{"formula": "Pb4ZrTi3O12", "sg": "I4mm", "case": "temperature: 300, bands: hse06, carriers: holes, doping: 19", "xc": "strained cells' stresses (r2SCAN)", "P-wave modulus M as provided to AMSET [GPa]": 139}
{"formula": "KN3 (potassium azide)", "sg": "R-3m", "experimental value": "KN3 (I4/mcm): electronic permittivity = 2.3", "xc": "r²SCAN", "optical dielectric constant": 2.18}
{"formula": "Zr(SeO3)F2", "sg": "Pnma", "case": "window: 700 1400", "xc": "r²SCAN", "Raman shift of the strongest line from 700 to 1400 cm⁻¹ [cm-1]": 714, "Raman scattering efficiency of the strongest peak in the 700–1400 cm⁻¹ range [10⁻⁹ per cm and steradian]": 124.1, "Raman efficiency summed over all non-longitudinal modes between 700 and 1400 cm⁻¹ [10⁻⁹ per cm and steradian]": 180.4, "peak area of the strongest Raman mode in the 700–1400 cm⁻¹ region normalized to the area of the entire spectrum [%]": 30, "frequency of the highest optical mode at q = 0 neglecting LO–TO splitting [cm-1]": 914}
{"formula": "ScAlCO", "sg": "P63mc", "experimental value": "ScAlCO (R-3m): volume = 11.55 Å³/atom (293 K, diffraction)", "xc": "PBE0", "V/N [Å³ per atom]": 11.5}
{"formula": "Rb2Te2", "sg": "P-62m", "xc": "r2SCAN+rVV10", "remark": "without LO-TO splitting", "ω_max(Γ) [cm-1]": 176}
{"formula": "ScICl4", "sg": "C2/c", "xc": "r2SCAN+rVV10", "V/N [Å³ per atom]": 30.1}
{"formula": "Y4NiCu3Si4", "sg": "P-6m2", "case": "wavelength: 633, thickness: 10", "xc": "PBEsol, from the optical spectrum", "intraband plasma frequency [eV]": 2.79}
{"formula": "Bi(CO3)F", "sg": "Fdd2", "xc": "HSE06", "theoretical VBM–CBM gap [eV]": 6.00}